Calculated properties

With WC, we obtain for hexagonal Li3P (P63/mmc) a hole conductivity effective mass (directional harmonic mean) of 0.651 m₀.
With PBEsol, we obtain for trigonal Hf2CP (P-3m1) a ΘD (elastic) of 363.9 K.
Calculations on rhombohedral GeSnSSe (R3m) with PBEsol (remark: without LO-TO splitting) yield an ω_max(Γ) of 205 cm⁻¹.
Calculations on cubic ScS (Fm-3m) (with the lattice vectors of YS) with PBEsol yield an average nearest-neighbor distance ⟨dNN⟩ of 2.729 Å and an average Sc-site bond length (6 nearest neighbors) of 2.729 Å.
With PET-OMat-S (machine-learned potential), we obtain for tetragonal TiRuPtSi2 (I-4m2) (with the lattice vectors of ZrRuPtSi2) (remark: without LO-TO splitting) an ω_max(Γ) of 521 cm⁻¹.
Calculations on trigonal TiMo2 (P-3m1) with r2SCAN (remark: without LO-TO splitting) yield an ω_max(Γ) of 251 cm⁻¹.
Experimentally, unstrained MgLa (Pm-3m) has a volume of 31.05 Å³/atom (diffraction). Calculations on B2 MgLa (uniaxial strain ∥ [001]: -1%) with LDA yield a V/N of 29 Å3/atom.
As measured, InP (F-43m) at ambient pressure has a volume of 25.27 Å³/atom (diffraction). Calculations on zinc-blende InP (F-43m) (at 6 GPa) with PBEsol yield a V/N of 24 Å3/atom.
Calculations on cubic Na2S with PBE0@PBE yield a calculated smallest valence-to-conduction band gap at the same k-point of 4.173 eV.
Calculations on AlBAs2 (R3m) (-2.25% biaxial strain in the (0001) plane) with PBEsol yield a lattice parameter a of 3.595 Å, a cell length c of 18.78 Å, a crystallographic density Dx of 4.447 g cm⁻³, an average nearest-neighbor distance ⟨dNN⟩ of 2.163 Å, a shortest B nearest-neighbour distance of 2.070 Å and a longest B bond length in the first coordination shell of 2.176 Å.
In the lab, unstrained GaP (F-43m) shows a volume of 20.24 Å³/atom (diffraction). Calculations on zinc blende GaP (F-43m) ((001)-plane biaxial strain: -0.8%) with GFN1-xTB (tight binding) yield a V/N of 22 Å3/atom.
With PBEsol, we obtain for monoclinic ordered FeSe0.5S1.5 (Pm) a VRH shear modulus G of 125.6 GPa, an E_VRH of 299.4 GPa, a max. Γ phonon freq. (computed cell) of 450.0 cm⁻¹, a FeS2–FeSe2 mixing energy (Pnnm endmembers as reference) of 24.02 meV per atom, a Hill-averaged Poisson ratio of 0.191 and a speed of sound (longitudinal, polycrystalline) of 7.552 km/s.
Calculations on cubic K2Te (Fm-3m) ((001)-plane biaxial strain: -1%) with PBEsol yield an electron effective mass of 0.29 m₀.
As measured, Li3Sb (Fm-3m) has a volume of 17.75 Å³/atom (diffraction). With r2SCAN, we obtain for cubic Li3Sb (Fm-3m) a V/N of 17 Å3/atom.
Calculations on tetragonal In2GaPAs2 (I-4m2) with r2SCAN+D3(BJ) yield a V/N of 25 Å3/atom.
With PBEsol, we obtain for tetragonal PbTiO3 (P4mm) ((001)-plane biaxial strain: +1.5%) a wavenumber of the lowest-lying optical phonon at the Brillouin zone centre (negative if imaginary) of 55.97 cm⁻¹.
Calculations on delafossite CuInO2 with TPSS (remark: doubtful) yield a hole conductivity effective mass (directional harmonic mean) of 3.384 m₀.
As measured, RuAl (Pm-3m) has a volume of 13.39 Å³/atom (diffraction). With PBEsol, we obtain for RuAl (P3m1) a V/N of 14 Å3/atom.
Calculations on tetragonal Zr2TaC3 (I4/mmm) with PBEsol yield a density of electronic states g(E) within roughly 0.2 eV on either side of the Fermi level of 0.239 states/eV per atom, a VRH shear modulus G of 200.0 GPa, an E_VRH of 480.8 GPa, a stiffness matrix element C11 of 521.3 GPa, a stiffness matrix element C12 of 171.4 GPa and a stiffness matrix element C13 of 109.6 GPa.
With PBEsol, we obtain for tetragonal TiRuAgGa (I-4m2) a directionally averaged resistivity–mean free path product of 11.22 10⁻¹⁶ Ω m², a basal-plane resistivity scaling figure of merit (ρ0λ) of 9.678 10⁻¹⁶ Ω m², a ρλ figure of merit for c-axis transport of 16.45 10⁻¹⁶ Ω m² and a Hill-averaged Poisson ratio of 0.409.
Calculations on trigonal Li2ZrN2 (P-3m1) ((0001)-plane biaxial strain: +0.8%) with PBE yield a hole conductivity effective mass (directional harmonic mean) of 0.502 m₀.
Calculations on hexagonal Mo2CSi (P-6m2) with PBEsol yield a ΘD (elastic) of 649.0 K.
Calculations on fluorite-type CoSi2 (Fm-3m) (15 GPa) with LDA (VWN) yield a density of electronic states g(E) within roughly 0.2 eV on either side of the Fermi level of 0.313 states/eV per atom and a Fermi velocity averaged over the Fermi surface of 7.937 10⁵ m/s.
Calculations on cubic K3Bi with PBEsol yield a wavenumber of the lowest-lying optical phonon at the Brillouin zone centre (negative if imaginary) of 55.74 cm⁻¹.